First-principles data

Q: What does r2SCAN+rVV10 give for MnCrNb2 (#225) (lattice fixed to that of Nb2CrRu) (remark: doubtful)?
A: The average Fermi velocity is 4.802 10⁵ m/s.

Task: estimate the HISS result for BaSb2O6 (#12).
Answer: electron effective mass 0.45 m0

Task: estimate the HSE06 hybrid DFT result for AlTlZnSe3Te (#1) (biaxially strained by -1.5% in the (001) plane, cell otherwise fixed).
Answer: calculated electronic band gap 1.32 eV

Q: What does SevenNet-l3i5 (machine-learned potential) give for CaMgBiH (P4/nmm)?
A: The lowest zone-centre optic mode frequency (negative when imaginary) is 35.74 cm⁻¹.

Task: estimate the HSE06 hybrid DFT result for ZnAuPd (#107) (biaxially strained by +2.25% in the (001) plane, cell otherwise fixed).
Answer: D(E) averaged from about 0.2 eV below to about 0.2 eV above E_F 0.290 states/eV per atom, average Fermi velocity 9.809 10⁵ m/s, strain energy E_s 13.00 meV atom⁻¹ and direction-averaged in-plane stress σ_ip (positive for tension) 5.662 GPa

Task: estimate the DFT (PBEsol) result for Mg4Sr2Ba2SiGe3 (#107).
Answer: K_0 40 GPa

Q: What does r2SCAN meta-GGA give for SrCa3Cl4Br4 (Cm)?
A: The ω_max(Γ) of the simulation cell is 227.5 cm⁻¹ and the formation energy referenced to the P21/m phases of SrClBr and CaClBr is 4.055 meV atom⁻¹.

Q: What does DFT (PBEsol) give for VWAuPt (Pmmm)?
A: The formation energy from the elements is -0.05 eV per atom.

Task: estimate the PET-OMat-S (machine-learned potential) result for scheelite-type BaWO4 (I41/a).
Answer: V/N 17.7 A^3/atom

Task: estimate the HSE06 hybrid DFT result for SnCaSe3 (#62).
Answer: calculated electronic band gap 0.85 eV

Q: What does r2SCAN+D3(BJ)-ATM give for Sn2ZrTiSb2 (#99)?
A: The calculated electronic band gap is 0.00 eV.

Q: What does AFQMC give for AlCuBe2S4 (#121)?
A: The cohesive energy per atom is 4.432 eV per atom.

Q: What does DFT (PBEsol) give for GeTe2 (#43)?
A: The V/N is 35.2 A^3/atom.

Task: estimate the PBE0+SOC result for Bi2SrO4 (#12).
Answer: calculated electronic band gap 4.29 eV

Q: What does DFT-LDA give for ZnCdSeTe (#156) (-4.5% equibiaxial strain in (0001))?
A: The V/N is 26.2 A^3/atom.

Task: estimate the HSE06 hybrid DFT result for orthorhombic LaGaO3 (Pnma) (+1.5% shear strain between [001] and [010]).
Answer: calculated smallest direct gap 5.558 eV, strain energy E_s 0.861 meV atom⁻¹ and shear stress σ_s 1.560 GPa
In experiments on unstrained LaGaO3 (Pnma), the band gap is 4.4 eV.